Simulation summary

compound	symmetry	case	theory	remark	result	measured
SiP	I4/m	-	r2SCAN meta-GGA	-	enthalpy of formation -0.15 eV atom⁻¹	SiP (Cmc21): formation enthalpy = -61.9 kJ/mol (298 K)
orthorhombic YNiAlSi	Cmcm	(001) facet, no spin	r2SCAN meta-GGA	-	E_vac − EF 4.01 eV	-
Ba5Hf2W2O15	P-3m1	temperature: 300	Boltzmann equation in PET-MAD, on a structure that the potential relaxed and DFT didn't	-	κC/(κP + κC) at 300 K (phonon BTE, ML potential) 14.16 %; relative weight of the four-phonon channel in the scattering of phonons that carry heat, from MLIP-based Boltzmann transport at 300 K 5.6 %; mean free path above which phonons carry half of the heat at 300 K (Boltzmann transport, machine-learned potential) 13.4 nm; lattice thermal conductivity along the a axis at 300 K from the Boltzmann transport equation with a machine learning interatomic potential 3.92 W m-1 K-1; lattice thermal conductivity along the b axis at 300 K from the Boltzmann transport equation with a machine-learning potential 3.92 W m-1 K-1; c-axis lattice thermal conductivity at 300 K from the Boltzmann transport equation with a machine-learned potential 2.07 W m-1 K-1	-
YOF	P-4	-	r2SCAN meta-GGA	-	elastic shear modulus 59 GPa; Young's modulus 153 GPa	-
Y6WO12	R-3	-	Boltzmann equation in r2SCAN	-	Wigner coherence term as a fraction of the total lattice thermal conductivity at 300 K (r2SCAN, Boltzmann transport) 11.86 %; maximum-to-minimum directional phonon thermal conductivity ratio at 300 K from the r²SCAN functional 1.3; lowest directional κL at 300 K (r2SCAN) 4.06 W m-1 K-1; mode-averaged phonon linewidth normalized by frequency at 300 K with the r2SCAN meta-GGA 2.5 %; average lattice thermal conductivity at 300 K from the Boltzmann transport equation with r2SCAN 4.51 W m-1 K-1	-
Ag2S3	Fdd2	-	r2SCAN+rVV10	-	net magnetization 0.00 μB per atom	-
orthorhombic IrOs2Te6	Pbca	-	r2SCAN meta-GGA	-	net magnetization 0.00 μB per atom	-
tetragonal Ir2B	P4_2/mnm	(110) facet	r2SCAN meta-GGA	perhaps lowered by a distortion	specific surface energy 1.44 J m⁻²	-
monoclinic NaPrFeAlO6	P2_1/m	-	r2SCANh	4f levels left out	calculated energy band gap 1.39 eV	-
orthorhombic KInTe	Pnma	(101) facet	r2SCAN meta-GGA	-	specific surface energy 0.18 J m⁻²	-
tetragonal YAlSe	P4/nmm	-	r2SCAN meta-GGA	-	ρ_calc 4.55 g/cm^3; formation energy with respect to competing phases 257 meV atom⁻¹; cohesive energy 4.59 eV atom⁻¹; DOS at the Fermi level 0.61 per eV per atom	-
SrZnO2	Pnma	-	HSE06 hybrid DFT	-	calculated energy band gap 3.89 eV	SrZnO2 (Pnma): band gap = 3.95 eV (nanostructure, optical absorption edge)
OI-TiO2	-	-	r2SCAN meta-GGA	-	B0 248 GPa	TiO2 (rutile, P42/mnm): bulk modulus = 210 GPa (298 K)
hexagonal BaHfSe3	P6_3/mmc	gap: HSE06, wavelength: 248, period: 100, width: 30, height: 150	Meep, on r2SCAN+U with the gap of HSE06	-	ER of the wire-grid polarizer (WGP) at 248 nm 33.8 dB; wire-grid polarizer transmittance at 248 nm 44 %	-
cubic LiY3S4	Pm-3m	-	r2SCAN meta-GGA	-	B0 88 GPa	-
monoclinic Cs2MgTiTe4	C2/c	(10-1) facet	r2SCAN+rVV10	-	specific surface energy 0.24 J m⁻²	-